{"formula": "U3Os2NiAl3", "sg": "P-62m, no. 189", "xc": "DFT-LDA", "N(E) within ~0.2 eV of EF [states/eV per atom]": 1.881, "electron spin polarization in an energy window around EF [%]": 50.24, "largest atomic spin magnetic moment [μ_B]": 1.122}
{"formula": "Ga8TeSe4S3", "sg": "P3m1, no. 156", "case": "-1.6% equibiaxial strain in (0001)", "xc": "HSE06+D3", "computed lowest direct bandgap [eV]": 1.095}
{"formula": "Al3B3N4As2", "sg": "P3m1", "xc": "HSE06 hybrid DFT", "N(E) within ~0.4 eV of EF [states/eV per atom]": 0.088}
{"formula": "ZnInGaSe3Te", "sg": "P1", "case": "+1.2% uniaxial strain along [100]", "xc": "PET-OMAD-S (machine-learned potential)", "strain energy [meV atom⁻¹]": 0.378, "uniaxial tensile stress (negative in compression) [GPa]": 0.383}
{"formula": "AlPO4", "sg": "Cmcm", "xc": "HSE06 hybrid DFT", "computed lowest direct bandgap [eV]": 7.407}
{"formula": "Ti5Al4", "sg": "I4/mmm", "xc": "r2SCAN meta-GGA", "computed band-gap energy [eV]": 0.00}
{"formula": "FePdSe4", "sg": "C2/m, no. 12", "case": "up-up-down spin configuration", "xc": "rev-vdW-DF2", "magnetic moment per atom [μB/atom]": 0.06}
{"formula": "Ta8Co2AlGa", "sg": "P422, no. 89", "case": "-3% equibiaxial strain in (001)", "xc": "DFT (PBEsol)", "N(E) within ~0.4 eV of EF [states/eV per atom]": 0.767, "strain energy [meV atom⁻¹]": 39.89, "average in-plane stress (σxx + σyy)/2 (tensile > 0) [GPa]": -13.69}
{"formula": "PtCo3", "sg": "Imm2", "xc": "r2SCAN meta-GGA", "magnetic moment per atom [μB/atom]": 1.50}
{"formula": "Hf3Fe", "sg": "Cmcm, no. 63", "case": "+3% equibiaxial strain in (001)", "xc": "SCAN+rVV10", "N(E) within ~0.2 eV of EF [states/eV per atom]": 1.160}
{"formula": "Ga7AlS8", "sg": "P3m1, no. 156", "case": "+2% equibiaxial strain in (0001)", "xc": "rVV10", "harmonic average of the effective mass of holes over crystal directions [mₑ]": 0.336, "strain energy [meV atom⁻¹]": 6.848, "average in-plane stress (σxx + σyy)/2 (tensile > 0) [GPa]": 2.369}
{"formula": "VPd7", "sg": "I4/mmm", "case": "+3% biaxial strain in the (110) plane", "xc": "DFT (PBEsol)", "cell volume per atom [Å³ per atom]": 14.8}
{"formula": "BaCu2S2", "sg": "I4/mmm", "case": "-1.5% uniaxial strain along [110]", "xc": "r2SCAN meta-GGA", "computed band-gap energy [eV]": 0.70, "experiment": "unstrained BaCu2S2 (phase not stated): band gap 2.3 eV"}
{"formula": "Mg3Y3RhAgZn", "sg": "P-6, no. 174", "xc": "LAK", "remark": "doubtful", "N(E) within ~0.2 eV of EF [states/eV per atom]": 0.704}
{"formula": "Bi8Te3", "sg": "R-3m", "case": "at 2 GPa", "xc": "GFN1-xTB (tight binding)", "cell volume per atom [Å³ per atom]": 31.5}
{"formula": "PuGa2", "sg": "P6/mmm, no. 191", "xc": "r2SCAN meta-GGA", "ΔHf [eV atom⁻¹]": -0.59, "experiment": "formation enthalpy -189.9 kJ/mol (solution calorimetry)"}
{"formula": "ZrOTe", "sg": "P6_3mc, no. 186", "xc": "DFT (PBEsol)", "N(E) within ~0.2 eV of EF [states/eV per atom]": 0.292}
{"formula": "LaFeCN", "sg": "P4/nmm", "xc": "r2SCAN meta-GGA", "unit-cell edge length a [angstrom]": 3.616, "c-axis lattice parameter [angstrom]": 7.453, "theoretical density [g/cm^3]": 7.525, "⟨dNN⟩ [angstrom]": 1.887, "minimum first-shell distance around Fe [angstrom]": 2.061, "largest Fe–ligand distance in the first coordination shell [angstrom]": 2.061}
{"formula": "La2SnN2Se2", "sg": "I4/mmm, no. 139", "xc": "r2SCAN meta-GGA", "remark": "doubtful", "harmonic average of the effective mass of holes over crystal directions [mₑ]": 0.415}
{"formula": "α-tin selenide", "case": "shear strain of +4.5% between the [100] and [001] directions", "xc": "r2SCANh", "computed band-gap energy [eV]": 1.21, "experiment": "unstrained SnSe (Pnma): band gap 0.88 eV (polycrystal, 95% dense, UV-Vis-NIR reflectance)"}
{"formula": "lead metaantimonate", "sg": "P-31m, no. 162", "case": "-1.5% equibiaxial strain in (0001)", "xc": "DFT (PBEsol)", "electron band mass [mₑ]": 0.38}
{"formula": "Ni2Cu2Al3", "sg": "I4mm, no. 107", "case": "+2.4% equibiaxial strain in (001)", "xc": "PET-MAD-S 1.6 (machine-learned potential)", "strain energy [meV atom⁻¹]": 6.657, "average in-plane stress (σxx + σyy)/2 (tensile > 0) [GPa]": 3.825}
{"formula": "ScAl3C3", "sg": "P63/mmc", "xc": "GW (G₀W₀@HSE06)", "computed band-gap energy [eV]": 0.88}
{"formula": "MgSn5O6", "sg": "P4mm, no. 99", "case": "P = 1.5 GPa", "xc": "HSE06@PBE", "computed band-gap energy [eV]": 0.81}